With AM05+SOC, we obtain for tetragonal WNi in P4/mmm, #123 a mean density of states in a window of roughly ±0.2 eV centred on EF of 0.914 states/eV per atom.
Calculations on orthorhombic ordered Zr0.5Ti0.5Se2 in Pmmn, #59 with r2SCAN meta-GGA yield a calculated energy band gap of 0.34 eV.
Measurements on unstrained BAs (zinc blende, F-43m) find a smallest direct gap of 4.12 eV (300 K, spectroscopic ellipsometry). Calculations on hexagonal boron monoarsenide (BAs) in P63mc, #186 (on the lattice of BP) with GFN1-xTB (tight binding) yield a calculated direct band gap of 2.655 eV.
With rev-vdW-DF2, we obtain for tetragonal Sn3CdO4 in P4mm, #99 an electron band mass of 0.94 m_0.
Calculations on tetragonal ordered In0.5Ga0.5 in I-4m2, #119 with DFT (PBE) yield a formation enthalpy of 0.09 eV per atom.
With DFT (PBE), we obtain for orthorhombic Sn2Ag3Ni3 in Pmm2, #25 (+1.6% uniaxial strain along [001], other dimensions held) a mean distance to the closest neighbouring atom of 2.688 angstrom, a shortest Ni–neighbor distance in the first coordination shell of 2.629 angstrom and a d_max from Ni to its first coordination shell of 3.319 angstrom.
Calculations on elemental silicon-III (-1% biaxial strain in the (001) plane) with DFT-LDA yield a strain energy Es of 2.283 meV per atom and a mean in-plane stress σ∥ (positive = tensile) of -1.918 GPa.
Calculations on hexagonal NaK5Se3 in P-62m, #189 with DFT (PBE) yield a formation enthalpy of -0.93 eV per atom.
Calculations on orthorhombic AgIrRu2 in Pmm2, #25 (+1% biaxial strain in the (001) plane) with DFT (PBEsol) yield a unit-cell edge length a of 2.740 angstrom, a b of 17.89 angstrom, a cell length c of 4.725 angstrom, a density of 14.40 g/cm³, a mean distance to the closest neighbouring atom of 2.643 angstrom and a shortest Ru–neighbor distance in the first coordination shell of 2.588 angstrom.
With PET-OMAD-S (machine-learned potential), we obtain for orthorhombic SnHfTe4 in Imma, #74 a Hill shear modulus of 10.30 GPa, a VRH-averaged elastic modulus E of 27.30 GPa, a VRH Poisson's ratio of 0.325, a longitudinal wave velocity of the polycrystalline aggregate of 2.354 km/s, a transverse acoustic velocity vT in polycrystalline form of 1.198 km/s and a Debye temperature ΘD from the average sound velocity of 127.0 K.
Calculations on orthorhombic TaTiC2 in Pmm2, #25 with DFT (PBE) yield an atomic volume of 11.2 A^3/atom.
With r²SCAN+rVV10, we obtain for trigonal WTaS2Se2 in P3m1, #156 (-1.2% biaxial strain in the (0001) plane) a calculated energy band gap of 0.00 eV.
With DFT (PBE), we obtain for monoclinic Ni3Pt2Fe4Mn in Pm, #6 (+0.5% uniaxial strain along [010]) a magnetic moment per atom of 1.71 Bohr magnetons per atom.
With DFT-LDA, we obtain for SbNbAs2Cl2 in P-6m2 a mean density of states in a window of roughly ±0.2 eV centred on EF of 0.535 states/eV per atom.
Experimentally, unstrained AlN (hexagonal, P63mc) has a density of 3.28 g/cm³. With DFT (PBE), we obtain for AlN in F-43m (+1.6% biaxial strain in the (110) plane) a density of 3.115 g/cm³, a mean distance to the closest neighbouring atom of 1.914 angstrom, a shortest N–neighbor distance in the first coordination shell of 1.914 angstrom, a d_max from N to its first coordination shell of 1.929 angstrom and an ε⊥ (normal to the (110) plane) of -0.690 %.
With PBE+D3(BJ), we obtain for monoclinic SnHfSe4 in P2/m, #10 (on the lattice of HfPtSe4) a mean density of states in a window of roughly ±0.2 eV centred on EF of 0.125 states/eV per atom.
Calculations on a sheet of HfSn2S5Se (-2.4% biaxial strain in its plane) with PBE0@PBE yield a calculated energy band gap of 2.05 eV.
Calculations on hexagonal MoW2NbTe8 in P-6m2, #187 with r²SCAN+rVV10 yield a density of 8.368 g/cm³, a mean distance to the closest neighbouring atom of 2.742 angstrom, a unit-cell edge length a of 3.575 angstrom, a cell length c of 28.27 angstrom and an average distance from the Te site to its 3 nearest neighbors of 2.742 angstrom.
Calculations on rhombohedral ReCr3Si4 in R3, #146 with DFT (PBEsol) yield a density of 7.679 g/cm³, a mean distance to the closest neighbouring atom of 2.320 angstrom, a unit-cell edge length a of 6.520 angstrom, a cell length c of 8.010 angstrom and an average distance from the Re site to its 13 nearest neighbors of 2.655 angstrom.
With r2SCAN meta-GGA, we obtain for rhombohedral Hf2CN in R-3m, #166 (+1% biaxial strain in the (11-20) plane) a cell length c of 16.02 angstrom, a density of 13.08 g/cm³, a mean distance to the closest neighbouring atom of 2.287 angstrom, a shortest C–neighbor distance in the first coordination shell of 2.281 angstrom, a d_max from C to its first coordination shell of 2.293 angstrom and an ε⊥ (normal to the (11-20) plane) of -0.500 %.
With DFT (PBEsol), we obtain for LaCuOS in P4/nmm (-3% uniaxial strain along [110]) a mean transverse strain ε_trans of 1.054 %.
With PBE+D3(BJ), we obtain for orthorhombic ReW2TaSe8 in Pmm2, #25 (+1.6% uniaxial strain along [001]) a calculated energy band gap of 0.00 eV.
Calculations on rhombohedral ordered Al1.5Ga0.5O3 in R-3, #148 (R-3 order with 29% unlike pairs) with LAK (remark: doubtful: it includes the strain energy of another functional's geometry) yield an E − E(R3 ordering) of 1.154 meV per atom.
Calculations on TiAl5 in P-3m1 with DFT (PBEsol) yield a calculated energy band gap of 0.00 eV.
With PBE+D3(BJ), we obtain for PbZnO2 in P4/nmm (+3% biaxial strain in the (001) plane) (remark: doubtful) a harmonic average of the effective mass of holes over crystal directions of 0.752 m_0.
Experimentally, NiSe (P63/mmc) at ambient pressure has a volume of 15.51 Å³/atom (diffraction). Calculations on cubic nickel monoselenide (NiSe) in Fm-3m, #225 (at 3 GPa) with DFT (PBE) yield an atomic volume of 15.1 A^3/atom.
With r2SCAN meta-GGA, we obtain for brucite-type H2CoO2 a magnetic moment per atom of 0.60 Bohr magnetons per atom.
When V3Se4 (C2/m) is measured, the volume is 18.24 Å³/atom (diffraction). Calculations on monoclinic V3Se4 in C2/m, #12 with PET-OMat-S (machine-learned potential) yield an atomic volume of 18.0 A^3/atom.
Calculations on cubic Ga2Zn in Fm-3m, #225 with PET-OMAD-S (machine-learned potential) yield an atomic volume of 17.9 A^3/atom.
With TPSS, we obtain for WPdGe in P4/nmm (remark: doubtful: it includes the strain energy of another functional's geometry) a formation enthalpy of 0.02 eV per atom.
Calculations on In2Ga2P3As in R3m with PBE+D3(BJ) yield a calculated direct band gap of 0.153 eV.
Calculations on monoclinic Ag2H2PCl in Pm, #6 (+1% biaxial strain in the (100) plane) with PBE+D3(BJ) yield a calculated energy band gap of 0.81 eV.